Simulation summary

As measured, bulk WMoC2 (hexagonal, P-6m2) has a band gap of 0 eV (a metal, no gap). r2SCAN predicts that the (100) surface of WMoC2 (space group Imm2) (4.3 Å film) has a calculated Eg of 0.00 eV. rev-vdW-DF2 gives VW4Si3 (space group I4/mcm) a calculated Eg of 0.00 eV. TM predicts that a (100) film of Ca4GeS5 (around 9 Å in thickness, indices relative to the ordered structure's axes, outermost Ca exchanged for Pb) has a calculated Eg of 1.76 eV. LDA predicts that the (110) facet of Li2ZnGeO4 (space group Pmn2_1) (film thickness 8.2 Å) has a calculated Eg of 3.08 eV. r2SCAN gives the (11-20) facet of PdNiCuIn2 (space group P3m1) (film thickness 6.4 Å) a calculated Eg of 0.00 eV. HSE12s predicts that the (110) facet of ordered Cd0.75Hg0.25Se (space group Pmc2_1) (film thickness 11.3 Å) has a calculated Eg of 1.99 eV. r2SCAN predicts that the (10-10) facet of Au3Cu3Ga (space group P6_3/m) (film thickness 12.5 Å) has a calculated Eg of 0.00 eV. vdW-DF-C09 predicts that AgAuAl2O4 (space group P-6m2) has a calculated Eg of 0.53 eV. HSE06 predicts that Ba3NbSn2O9 (space group P-3m1) has a calculated Eg of 0.00 eV. r2SCAN gives the (110) surface of Mg2Zn3Ga4 (space group Fmmm) (6.6 Å film) a calculated Eg of 0.00 eV. HSE06 gives the (100) facet of Zr2Al3 (space group Fdd2) (film thickness 9.6 Å) a calculated Eg of 0.00 eV. HSE12s predicts that a (001) film of NbGe (about 10 Å thick) has a calculated Eg of 0.00 eV. PBEsol predicts that a (010) film of MnFe6Al5 (~12 Å thick ({110} of the parent cubic lattice), outermost Al replaced by Mg) has a calculated Eg of 0.00 eV. PBEsol predicts that Ru4Ag2CuNi5 (space group Cm) has a calculated Eg of 0.00 eV. optB88-vdW predicts that RuNi3SiGe (space group Pm) has a calculated Eg of 0.00 eV. HSE06 gives KNaLiRhH6 (space group F-43m) a calculated Eg of 4.16 eV. vdW-DF3-opt1 gives the (100) surface of In3GaAlSb5 (space group Imm2) (4.5 Å film) a calculated Eg of 0.84 eV. As measured, bulk InGaS3 (P61) has a band gap of 2.73 eV (imaging spectroscopic ellipsometry). r2SCAN+D3(BJ) predicts that a sheet of InGaS3 (space group Cmc2_1) (1 layer thick) has a calculated Eg of 2.67 eV. HSE06 predicts that the (010) facet of Ba2Zn2PAsO (space group Cm) (film thickness 8.1 Å) has a calculated Eg of 1.67 eV. PBEsol predicts that a (100) film of BaMgGa3 (≈14 Å thick, Ga → Sn substitution at the outermost Ga sites) has a calculated Eg of 0.00 eV. In the lab, Mg0.5Zn0.5O (alloy, P63mc) shows a band gap of 4.5 eV (film). HSE06 gives the (100) facet of ordered Mg0.5Zn0.5O (space group Pmma) (film thickness 10.6 Å) a calculated Eg of 3.95 eV. HSE06 gives a (11-20) film of HgAsP (about 9 Å thick (on the ordered crystal's own axes)) a calculated Eg of 0.38 eV. PBEsol gives Sc6Sn2S (space group P-3m1) a calculated Eg of 0.00 eV. HSE06 gives the (001) facet of YZr4N4 (space group I4/m) (film thickness 6.8 Å) a calculated Eg of 0.00 eV.